First-principles data

When PbSnSeTe (Amm2) is calculated with MACE-MPA-0 (machine-learned potential) (remark: doubtful: it includes the strain energy of another functional's geometry), the energy of formation is -0.4 eV per atom. When CrB-type NbB (Cmcm) ([100] axis strained uniaxially by -1%) is calculated with r2SCAN meta-GGA, the lattice constant a is 3.263 Å, the lattice constant b is 8.760 Å, the lattice constant c is 3.175 Å, the density is 7.590 g/cm³, the mean distance to the nearest neighbour is 2.144 Å and the shortest distance from Nb to its first shell of neighbours is 2.401 Å. When NbB (Cmcm) is measured, a = 3.298, b = 8.724, c = 3.166 Å (diffraction, on the paper's own axes). When unstrained NbB (Cmcm) is measured, the density is 7.5 g/cm³ (theoretical (X-ray) density). We ran r2SCAN+rVV10 on SnGeSSe (P21/m) (+2% biaxial strain in the (001) plane, other dimensions held) and found that its energy relative to the unstrained cell is 4.959 meV/atom and its mean in-plane stress, positive in tension is 1.685 GPa. We ran r2SCANh on MgAl2GeO6 (R3) (on the lattice of MgAl2SnO6) and found that its computed band gap is 5.5 eV. We ran HSE06 hybrid DFT on intermetallic RuFe₃Ga₄ (P4/mmm) (remark: doubtful: it relaxed to a cell whose proportions differ from the given one's by over 8%) and found that its density of states within about 0.2 eV of the Fermi level is 0.265 states/eV per atom, its spin polarisation near the Fermi level is -29.93 % and its largest spin moment on one atom is 2.947 μB. When LiZnCdGaSe₄ (I-4) ((110) in-plane biaxial strain of +2.25%) is calculated with HSE06 hybrid DFT, the computed smallest direct gap is 2.310 eV, the hole mass (harmonic mean over directions) is 0.403 m_e, the energy relative to the unstrained cell is 6.378 meV/atom and the mean in-plane stress, positive in tension is 1.821 GPa. We ran r2SCAN meta-GGA on intermetallic ZnAu₂Ga (P6₃/mmc) and found that its density is 12.60 g/cm³, its mean distance to the nearest neighbour is 2.675 Å, its lattice constant a is 4.320 Å, its lattice constant c is 8.629 Å and its mean distance from the Zn site to its 8 nearest neighbours is 2.868 Å. We ran HSE06@PBE on W4Se5Te3 (P3m1) and found that its computed band gap is 0.6 eV. When Lu₂Cu₂SrPbS₆ (Amm2) is calculated with MACE-MPA-0 (machine-learned potential), the energy of formation is -1.4 eV per atom. When CuPt-ordered Ga₂PAs (R3m) (external pressure of 0.5 GPa) is calculated with r2SCAN meta-GGA (remark: without LO-TO splitting), the top optical phonon is 360 cm⁻¹. When Li₂Ba₂BiSb (lithium barium bismuth antimonide) (Imma) ((001) in-plane biaxial strain of -1%) is calculated with HSE06 hybrid DFT, the computed band gap is 0.7 eV. When intermetallic FeCo₆Pd (Pmm2) is calculated with DFT (PBEsol), the energy of formation is 0.1 eV per atom. We ran MACE-MPA-0 (machine-learned potential) on intermetallic Zr₂FeIr (P4/mmm) and found that its bulk modulus is 148 GPa. We ran r2SCAN+D3(BJ) on orthorhombic SiP (Cmc2₁) and found that its hole mass (harmonic mean over directions) is 0.785 m_e. We ran mBEEF on HfZr₃Pb₂As₂ (hafnium zirconium lead arsenide) (P-3m1) (0% unlike-species pairs, P-3m1 ordering) and found that its density of states within about 0.4 eV of the Fermi level is 0.666 states/eV per atom. When Cs2Pt4SeS5 (Cm) is calculated with r2SCAN meta-GGA, the volume is 26 Å³ per atom. When Cu₂GeSe₃ (Cm) is calculated with r2SCAN meta-GGA, the elastic Debye temperature is 214.4 K. Experiment gives Cu2GeSe3 (Imm2) a Debye temperature of 170 K. We ran MACE-MPA-0 (machine-learned potential) on intermetallic W₄Cr₉ (R-3m) and found that its bulk modulus is 195 GPa. When AgInS2 (Amm2) is calculated with optPBE-vdW (remark: doubtful: it includes the strain energy of another functional's geometry), the energy of formation is -0.4 eV per atom. We ran MACE-MPA-0 (machine-learned potential) on CoNi₇Si₂ (cobalt nickel silicide) (I4/mmm) (remark: not the ground state) and found that its volume is 12 Å³ per atom. When Y₃ScGa₄O₁₂ (yttrium scandium gallium oxide) (Pm) is calculated with DFT-LDA (remark: doubtful: it includes the strain energy of another functional's geometry), the energy of formation is -3.0 eV per atom. When AgCuInTe₃ (silver copper indium telluride) (Cm) is calculated with HSE06 hybrid DFT (remark: doubtful: it includes the strain energy of another functional's geometry), the energy of formation is -0.3 eV per atom. We ran r2SCAN meta-GGA on CaMgCo₂Si₂ (calcium magnesium cobalt silicide) (P-3m1) and found that its volume is 16 Å³ per atom. We ran DFT (PBEsol) on Pt₂B (platinum boride) (Pnnm) (external pressure of 16 GPa) and found that its density of states within about 0.2 eV of the Fermi level is 0.243 states/eV per atom. When Y₄SnPTe₂ (Imma) (62% unlike-species pairs, C2/m ordering) is calculated with MACE-MPA-0 (machine-learned potential), the transverse speed of sound in a polycrystal is 2.566 km/s and the elastic Debye temperature is 278.6 K. When intermetallic Ba₂ZnGa (Imm2) is calculated with r2SCAN meta-GGA, the mean Fermi velocity is 3.819 10⁵ m/s. When RuInO₄ (ruthenium indium oxide) (P2₁/c) is calculated with mBEEF, the density of states within about 0.4 eV of the Fermi level is 0.231 states/eV per atom, the spin polarisation near the Fermi level is 44.31 % and the largest spin moment on one atom is 1.916 μB. When CoPt3 (P4/mmm) is calculated with rSCAN, the energy of formation is -0.1 eV per atom. When intermetallic Ta₃Nb₃Pt₂ (Pmm2) is calculated with DFT-LDA, the volume is 17 Å³ per atom. When Mg2Ga2S5 (P-3m1) (+1% biaxial strain in the (0001) plane) is calculated with sX-LDA, the computed smallest direct gap is 1.942 eV, the energy relative to the unstrained cell is 1.249 meV/atom and the mean in-plane stress, positive in tension is 1.517 GPa. When In4BNP4 (R3m) is calculated with PET-OMat-S+D3(BJ) (machine-learned potential), the energy of formation is 0.1 eV per atom. We ran MACE-MPA-0+D3(BJ) (machine-learned potential) on C5H5ClIN (P21/m) (remark: doubtful: it relaxed to a cell whose proportions differ from the given one's by over 8%) and found that its volume is 15 Å³ per atom. In experiments on it, the volume is 14.63 Å³/atom (295 K, diffraction).